As substituting for Bi (As_{Bi}) in skippenite (Bi2Se2Te) (1 out of 14) was studied in rVV10, where its calculated widest band gap in the vicinity of the Fermi level equals 0.482 eV and its calculated electronic gap between occupied and empty levels equals 0.482 eV. In experiments on undoped Bi2Se2Te (alloy, R-3m), the band gap is 0.25 eV (ARPES at 10-80 K).
Within r2SCAN+SOC, a neutral Ta-on-Ti antisite (site 1 of 2) in Ti4TaNb3C8 in C2/m (48-atom cell, from the pure elements) (remark: doubtful: it includes the strain energy of another functional's geometry) is found to have a ΔEf of 0.55 eV.
Within rVV10, a neutral W-on-Te antisite (site 3 of 3) in W3MoS5Te3 in Cm (24-atom cell) (remark: doubtful) is found to have a total spin moment per cell of 0.156 μB and a highest spin moment of any atom of 0.050 μB.
Within DFT-PBEsol, Mg substituting for In (Mg_{In}) in Au3InBi2 in C2/m (1 out of 6) is found to have a substitution energy E_sub of -0.36 eV.
Within DFT-HSE06, Na substituting for Ga (Na_{Ga}) in zincblende GaP (doped with 25% sodium) is found to have a calculated widest band gap in the vicinity of the Fermi level of 1.425 eV and a calculated electronic gap between occupied and empty levels of 1.425 eV. Experimentally, undoped GaP (zinc blende, F-43m) has a band gap of 2.26 eV (indirect).
Ag5Au3CuSn2 in Cm was studied in DFT-r2SCAN, where its volume equals 18.8 Å³ per atom.
Within DFT-r2SCAN, the (10-10) Sc3PtZn3Si2 surface in P-62m (11.3 Å slab) is found to have an E_surf of 1.63 J/m2.
Within DFT-r2SCAN, BiInO3 in R3c is found to have a calculated band-gap energy of 3.54 eV.
Within r2SCAN+D3(BJ)-ATM, ScHf4N5 in C2/m is found to have a DOS within ~0.4 eV of EF of 0.255 states/eV per atom.
Within MS-B86bl, neutral Se on the Au site (Se_{Au}) (6-fold site) in ScAuOSe in P21 (32-atom host supercell, chemical potentials taken from the elemental phases) (remark: doubtful: it includes the strain energy of another functional's geometry) is found to have a ΔEf of 0.46 eV.
Within DFT-r2SCAN, a neutral Zr vacancy (V_{Zr}) in a sheet of Zr2TiS6 (27-atom host supercell, chemical potentials taken from the elemental phases) is found to have a ΔEf of 7.16 eV.
TaCo6Al5 in Cmmm was studied in DFT-PBEsol, where its formation energy equals -0.56 eV per atom.
Within rVV10, BiSb2GaTe6 in Cm is found to have a cell length a of 7.546 Å, a unit-cell edge length b of 4.357 Å and a unit cell dimension c of 20.32 Å.
Within r2SCAN-L, a neutral Al vacancy (site 5 of 5) in Pt2Cu4Al9 in R3 (30-atom cell, from the pure elements) (remark: doubtful: it includes the strain energy of another functional's geometry) is found to have a ΔEf of 1.14 eV.
the (0 1 0) FePd5 surface in Cmmm (11.4 Å slab) was studied in DFT-PBEsol, where its DOS within ~0.2 eV of EF equals 0.978 states/eV per atom, its near-EF spin polarization equals -26.11 % and its highest spin moment of any atom equals 3.359 μB.
Pd substituting for P (Pd_{P}) (site 1 of 4) in beta-ZnP2 (1 out of 32) was studied in r2SCAN+rVV10, where its total spin moment per cell equals 1 μB and its highest spin moment of any atom equals 0.189 μB.
Within DFT-r2SCAN, the (100) surface of Rb2MgClBr3 in Immm (12.5 Å film) is found to have a valence band maximum below the vacuum level of 5.84 eV.
the (0 0 1) Ti5Ru6Sb surface in Immm (19.6 Å slab) was studied in DFT-PBEsol, where its E_surf equals 2.98 J/m2.
Al3BNAs2P in Cm was studied in DFT-HSE06, where its calculated band-gap energy equals 0.40 eV.
Within DFT-r2SCAN, I substituting for Te (I_{Te}) (6-fold site) in Te4O9 in R-3 (1 out of 8) is found to have a total spin moment per cell of 1 μB and a highest spin moment of any atom of 0.145 μB.
Within DFT-PBEsol, a neutral Se vacancy (V_{Se}) (next to 2 Ge and 1 Pd) in a sheet of PdGeSe4 (36-atom host supercell) is found to have a calculated widest band gap in the vicinity of the Fermi level of 0.234 eV and a calculated electronic gap between occupied and empty levels of 0.104 eV.
the (11-20) MgSc4AgZn2 surface in R-3m (11.9 Å slab) was studied in DFT-HSE06, where its DOS within ~0.2 eV of EF equals 0.698 states/eV per atom.
Ca3Pt2Au in Cmmm was studied in DFT-PBEsol, where its min. optical phonon freq. at Γ (imag. as negative) equals 18.21 1/cm.
Hf substituting for Zr (Hf_{Zr}) (next to 4 Al, 4 Pd and 4 Zr) in Zr3Pd2Al in P4/mmm (1 out of 12) was studied in r2SCAN+SOC (remark: doubtful: it includes the strain energy of another functional's geometry), where its substitution energy E_sub equals 0.14 eV.